First-principles data

triclinic Ga₇N₃Sb₃As (space group P1, no. 1) by DFT-LDA (remark: doubtful: it includes the strain energy of another functional's geometry) → ΔE_mix vs. R3 Ga₇N₃As₄ and R3 Ga₇N₃Sb₄ 11.81 meV atom⁻¹
cubic ZnPb₃Te₄ (space group P4̄3m, no. 215) by DFT (r2SCAN) → E_form -0.29 eV/atom
tetragonal CoNi₂Cu (space group P4/mmm, no. 123), on the lattice of CoPt2Cu by DFT (r2SCAN) → calculated energy band gap 0.00 eV
monoclinic Cs₂Rb₄OTe₂ (space group C2/m, no. 12) by DFT (r2SCAN) → V/N 39.2 Å³ per atom
tetragonal ordered AgGa₀.₅Al₀.₅O₂ (space group I4̄, no. 82) by MVS → calculated Eg (direct) 1.201 eV
CuAu-ordered CuInS2 (space group P-4m2), +3% biaxial strain in the (110) plane by BEEF-vdW (remark: without LO-TO splitting) → top zone-centre optical mode 272 cm⁻¹; vs experimental value: unstrained CuInS2 (I-42d): highest zone-centre phonon 328 cm⁻¹ (infrared spectroscopy)
triclinic Cu₂CdSiSeSTe₂ (space group P1, no. 1) by DFT-LDA → harmonic average of the effective mass of holes over crystal directions 0.176 m_0, highest Gamma-point phonon wavenumber of the calculated cell 446.3 cm⁻¹, ΔE_mix vs. C2 Cu₂CdSiS₂Te₂ and C2 Cu₂CdSiSe₂Te₂ 0.330 meV atom⁻¹
hexagonal ZnTiO₃ by DFT-LDA → E_form -2.74 eV/atom; vs experimental value: formation enthalpy -309.1 kcal/mol (298 K)
rhombohedral SrCaRh₃Zn (space group R3m, no. 160) by DFT-LDA → DOS near EF (about ±0.4 eV) 0.904 states/eV per atom
monoclinic Sc₂Mn₂RuSn (space group C2/m, no. 12) by r2SCAN+rVV10 (remark: doubtful: it includes the strain energy of another functional's geometry) → ΔE_mix vs. P3̄m1 Sc₂Ru₃Sn and P3̄m1 Sc₂Mn₃Sn -20.66 meV atom⁻¹
LiFeF6 (space group R-3), +5.4% shear strain between [0001] and [11-20] by DFT (r2SCAN) → magnetic moment 0.38 Bohr magnetons per atom
monoclinic Sr₂LaTaO₆ (space group C2/m, no. 12), on the lattice of Ba2LaTaO6 by hybrid DFT (HSE06) → calculated Eg (direct) 5.278 eV
tetragonal Ag₄Cu₂Ga (space group I4/mmm, no. 139) by DFT (PBEsol) → V/N 16.1 Å³ per atom
CaAl2S4 (space group R-3m) by DFT-LDA → E_form -1.46 eV/atom
monoclinic LiTa₃O₈ (space group Cm, no. 8) by hybrid DFT (HSE06) → calculated energy band gap 4.32 eV
trigonal AlAsSiSe (space group P3m1, no. 156), +2% uniaxial strain along [11-20], other dimensions held by HSE06+D3 (remark: without LO-TO splitting) → top zone-centre optical mode 501 cm⁻¹
trigonal CsPbTlCl₆ (space group P312, no. 149) by DFT (r2SCAN) → V/N 38.1 Å³ per atom
tetragonal ordered Hf₀.₅Ti₀.₅Au (space group P4mm, no. 99) by PET-OMat-S (machine-learned potential) (remark: without LO-TO splitting) → top zone-centre optical mode 240 cm⁻¹
LaFClI (space group R3m) by HISS → calculated energy band gap 4.46 eV
YPdAl5 (space group P4/mmm) by r2SCAN+rVV10 → V/N 18.1 Å³ per atom
tetragonal CdIn₂SiN₄ (space group I4̄2m, no. 121), at 10 GPa by AM05 → calculated Eg (direct) 1.078 eV
cubic SrGaH₅ (space group F4̄3m, no. 216) by MS2 → calculated Eg (direct) 3.465 eV
cubic Mn₃Si (space group Pm3̄m, no. 221), on the lattice of Mn3Ge by r2SCAN+rVV10 → magnetic moment 2.31 Bohr magnetons per atom
rhombohedral Ni₂Ag₃ (space group R3̄m, no. 166), on the lattice of Pt2Ag3 by r2SCAN+rVV10 → DOS near EF (about ±0.2 eV) 0.758 states/eV per atom, spin polarization near EF -63.40 %, max. atomic spin moment ms 0.916 μ_B